First-principles data

compound; space group; case; measured; functional; remark; highest phonon wavenumber at q = 0 (without LO–TO splitting) [1/cm]
Ge3Si; Pmma; +3% biaxial strain in the (010) plane, other dimensions held; -; PET-MAD-S 1.6 (machine-learned potential); without LO-TO splitting; 370
SnGe; P3m1; at 4.5 GPa; -; HSE12s; without LO-TO splitting; 267
orthorhombic CdAsP; I2_12_12_1; -; -; PET-OMAD-S (machine-learned potential); without LO-TO splitting; 359
tetragonal Pt8Ta; I4/mmm; uniaxially strained by +1.6% along [100], zero transverse strain; -; GGA-PBEsol; without LO-TO splitting; 175
monoclinic PdSeO4; C2/c; -; -; GGA-PBEsol; without LO-TO splitting; 803
tetragonal Ga2SbBi; I-42d; -; -; PET-OMAD-S (machine-learned potential); without LO-TO splitting; 205
post-perovskite MgGeO3; Cmcm; -; MgGeO3 (R-3): highest zone-centre phonon = 719 cm⁻¹ (powder, 293 K, Raman spectroscopy); r²SCAN; without LO-TO splitting; 754
NbMnRu2; P4/mmm; -; -; GGA-PBEsol; without LO-TO splitting; 257
tetragonal AgCsS; P4/nmm; -; -; GGA-PBEsol; without LO-TO splitting; 221
tetragonal MoSnY2O8; I-4; -; -; HSE06; without LO-TO splitting; 899
YCuSi; P-62m; -; -; GGA-PBEsol; without LO-TO splitting; 352
tetragonal Bi3S3O2; I4/mmm; -; -; PET-OMAD-S+D3(BJ) (machine-learned potential); without LO-TO splitting; 527
monoclinic Pt2Tl4S2TeSe; Cm; -; -; GGA-PBEsol; without LO-TO splitting; 310
tetragonal InRhHf4; P4/mmm; -; -; MACE-MPA-0 (machine-learned potential); without LO-TO splitting; 153
Ba2LaNbO6; I4/m; +0.8% uniaxial strain along [100]; -; r²SCAN; without LO-TO splitting; 767
rhombohedral AlB4N4P; R3m; strained +3.6% in shear between [11-20] and [1-100]; -; GGA-PBEsol; without LO-TO splitting; 1110
trigonal RuLiF6; P312; -1.2% (0001) biaxial strain; -; HSE06; without LO-TO splitting; 678
tetragonal CuLaN; P4/nmm; -; -; PET-MAD-S 1.6 (machine-learned potential); without LO-TO splitting; 426
trigonal BAl3P3Sb; P3m1; -; -; MACE-MPA-0 (machine-learned potential); without LO-TO splitting; 532
MnCoNiAl; F-43m; -; -; HISS; without LO-TO splitting; 315
tetragonal Bi2O2Se; I4/mmm; +1.5% (110) biaxial strain; -; r²SCAN; without LO-TO splitting; 443
monoclinic Ni2Cl5F3; Cm; in the Pd2Cl5F3 lattice; -; MACE-MPA-0 (machine-learned potential); without LO-TO splitting; 545
Sr3MgO; Pm-3m; -; -; r²SCAN; without LO-TO splitting; 199
orthorhombic Ga2Se2Te; Immm; -; -; PET-OMAD-S (machine-learned potential); without LO-TO splitting; 223
tetragonal NiGe; P4/nmm; biaxially strained by -4.5% in the (110) plane, cell otherwise fixed; -; rVV10; without LO-TO splitting; 339
Bi4Se3; R-3m; on the lattice of Sb4Se3; -; r²SCAN+D3(BJ); without LO-TO splitting; 185
B2Al2P3As; P3m1; -; -; PET-OMat-S (machine-learned potential); without LO-TO splitting; 685
trigonal Bi2O2S; P-3m1; -2% (0001) biaxial strain; -; GGA-PBEsol; without LO-TO splitting; 376
rhombohedral Au2TlSb; R-3m; -; -; PET-OMAD-S (machine-learned potential); without LO-TO splitting; 109
tetragonal Al2RhRu; P4/mmm; -; -; BEEF-vdW; without LO-TO splitting; 338
tetragonal InTi3; I4/mmm; uniaxially strained by +2% along [001], zero transverse strain; -; HSE06; without LO-TO splitting; 280
tetragonal Ni4Nb4SiGe3; I4mm; +1.5% uniaxial deformation along [110]; -; GGA-PBEsol; without LO-TO splitting; 398